DFT results

| crystal | space group | system | method | volume [Å³/atom] | measured |
|---|---|---|---|---|---|
| ordered Rb0.5Li1.5S | No. 12 | - | DFT-LDA | 19 | - |
| Zn2Au2Ca3Sb4 | No. 164 | under biaxial strain of +1.2% in the (0001) plane | r2SCAN meta-GGA | 26 | - |
| B3N2P | No. 42 | 1 GPa | DFT-LDA | 11 | - |
| Zn4NbTi | No. 216 | under biaxial strain of -4.5% in the (001) plane | PET-MAD-S 1.6 (machine-learned potential) | 14 | - |
| ThSnS3 | P21/m | - | MS1 | 25 | - |
| CsCl-type RuHf | - | - | rSCAN | 17 | volume 16.77 Å³/atom (diffraction) |
| Ba4CuAuSb2 | P4/mmm | - | rSCAN | 35 | - |
| TiLa2N2Se2 | No. 139 | - | PET-OMAD-S (machine-learned potential) | 18 | - |
| NaSrPbNbO6 | F-43m | - | MACE-MPA-0 (machine-learned potential) | 14 | - |
| V6Ga2C | I4/mmm | - | DFT (PBEsol) | 13 | - |
| CoNi2Se4 | C2/m | +1% biaxial strain in the (010) plane | r2SCAN meta-GGA | 16 | - |
| Ga2Nb5TiC2 | No. 38 | - | MACE-MPA-0 (machine-learned potential) | 15 | - |
| B2 FeRh | - | - | DFT-LDA | 13 | volume 13.41 Å³/atom (diffraction) |
| MoTi2C | Cmcm | - | PET-OMat-S (machine-learned potential) | 13 | - |
| Zn2Mg2Sr | No. 139 | - | MS-PBEl | 25 | - |
| ordered Ge0.5Si0.5O2 | No. 65 | - | MACE-MPA-0 (machine-learned potential) | 9 | - |
| LuVPO | Pmma | -1% biaxial strain in the (100) plane | HSEsol | 16 | - |
| barium metaniobate (BaNb2O6) | No. 51 | - | MACE-MPA-0 (machine-learned potential) | 15 | BaNb2O6 (P21/c): volume 13.86 Å³/atom (diffraction) |
| SnPb4S3Se2 | No. 139 | 1 GPa | DFT-LDA | 25 | - |
| In2PdMg5 | No. 139 | under biaxial strain of -0.5% in the (001) plane | mBEEF | 20 | - |
| Zn4CuIr3 | No. 65 | - | SevenNet-0 (machine-learned potential) | 14 | - |
| Al2SiO5 | Cmcm | - | DFT (PBEsol) | 9 | Al2SiO5 (P-1): volume 9.17 Å³/atom (diffraction) |
| C6H11NO5 | No. 1 | 2 GPa | vdW-DF3-opt1 | 7 | C6H11NO5 (P1) at ambient pressure: volume 8.15 Å³/atom (150 K, diffraction) |
| C6H12N2PdS4 | No. 2 | 3 GPa | HSE06+D3 | 10 | - |
| Zn6CdSe7 | No. 160 | under biaxial strain of -0.75% in the (0001) plane | r2SCAN meta-GGA | 23 | - |
| PdIr5 | No. 123 | - | MACE-MPA-0 (machine-learned potential) | 15 | - |
| Zn2Hg2MgTe5 | No. 160 | - | PET-OMAD-S (machine-learned potential) | 32 | - |
| Ir4ScMg | No. 216 | ε_[111] = -0.5%, uniaxial | DFT (PBEsol) | 16 | - |
| In4AgAl3 | P4/mmm | - | vdW-DF3-opt1 | 21 | - |
| gamma-titanium aluminide | No. 123 | ε_[110] = +0.75%, uniaxial | r2SCAN meta-GGA | 16 | - |
| B19 AuTi | No. 51 | - | DFT (PBEsol) | 16 | AuTi (Pm-3m): volume 17.23 Å³/atom (diffraction) |
| AlScYLaO6 | No. 146 | ε_[11-20] = -0.5%, uniaxial | DFT (PBEsol) | 12 | - |